Computed values

According to vdW-DF-cx, TaPt4S10 (space group C2/m) (-3% biaxial strain in the (100) plane, other dimensions held) has a calculated band gap of 0.00 eV. At the HSE06@PBE level, MgZn2O3 (space group P3m1) shows a calculated band gap of 3.05 eV. As measured, MgZn2O3 (alloy, P63mc) has a band gap of 3.99 eV (film, optical transmission). At the HSE06@PBE level, Ge2SSe (space group Pmn21) (+2.4% biaxial strain in the (010) plane, other dimensions held) shows a calculated band gap of 1.72 eV. Experimentally, unstrained Ge2SSe (alloy, Pnma) has a band gap of 1.28 eV (optical absorption). According to r²SCAN, Ga2Al3PAs4 (space group I-4m2) has a calculated band gap of 1.59 eV. At the PBE0 level, ZnTe (space group F-43m) (-1.2% biaxial strain in the (001) plane) shows a calculated band gap of 2.57 eV. In experiments on unstrained ZnTe (cubic, F-43m), the band gap is 2.26 eV (300 K). According to LDA, BiSbTe3 (space group P3m1) (+4.5% uniaxial strain along [11-20]) has a calculated band gap of 0.00 eV. According to GW (G0W0@PBE), alpha-NaOH (space group Cmcm) has a calculated band gap of 6.01 eV. According to PBEsol, Ta2O5 (space group C2/m) (started as C2) has a calculated band gap of 3.14 eV. As measured, Ta2O5 (phase not stated) has a band gap of 4.0 eV.